Compound  Symmetry  Case  Functional  Remark  Result  experimental value
tetragonal diindium tritelluride  #109  -  HSE06 hybrid DFT  -  calculated min. direct gap 2.032 eV; median optical transition energy E_med 4.807 eV  In2Te3 (F-43m): smallest direct gap = 1.14 eV (298 K)
monoclinic Mg₂ZnO₃ (magnesium zinc oxide)  #11  -  r2SCAN+rVV10  -  ρ_calc 4.070 g/cm³; mean distance to the closest neighbouring atom 1.996 Å; length of lattice vector a 6.006 Å; unit-cell parameter b 4.230 Å; c-axis lattice parameter 6.008 Å; angle between the a and c axes of the conventional cell 120.0 °  -
2H-tin(IV) sulfide  -  applied [11̄00]–[112̄0] shear of +2.4%  r2SCAN0  -  calculated band-gap energy 3.2 eV  unstrained SnS2 (2H polytype, hexagonal layered, P-3m1): band gap = 2.25 eV (single crystal, 300 K, FTIR optical absorption)
rhombohedral Hf₂TaSe₆ (hafnium tantalum selenide)  #148  biaxially strained by -1.6% in the (0001) plane  OFR2  -  average DOS within approximately ±0.2 eV of the Fermi level 0.379 states/eV per atom  -
hexagonal CdZn₅ intermetallic  #189  -  HSE06 hybrid DFT  -  average DOS within approximately ±0.2 eV of the Fermi level 0.249 states/eV per atom  -
monoclinic Ti₂Ta₂Se₇Te  #6  -  r2SCAN+D3(BJ)  -  distance from tantalum to the closest atom in its first coordination shell 2.593 Å; longest Ta bond length in the first coordination shell 2.608 Å  -
Sb2AsS2  C2/m  +1.5% biaxial strain in the (001) plane  rVV10  doubtful: the gap is so narrow that the bands may be crossed or inverted  calculated band-gap energy 0.1 eV  -
MgZrCoRh  P-42m  -  MACE-MPA-0 (machine-learned potential)  -  elastic stiffness c44 59.53 GPa; VRH Poisson's ratio 0.314; polycrystalline longitudinal sound velocity 5.188 km/s; transverse acoustic velocity vT in polycrystalline form 2.703 km/s; ΘD (elastic) 358.7 K  -